With r²SCAN, we obtain for alpha-AlH6Li3 an E_f of -0.34 eV per atom. Measurements on AlH6Li3 (R-3) find a formation enthalpy of -311 kJ/mol (most negative of the experimental literature values in a review). With PBE, we obtain for CsGaSe2 in I-42d an E_f of -0.93 eV per atom.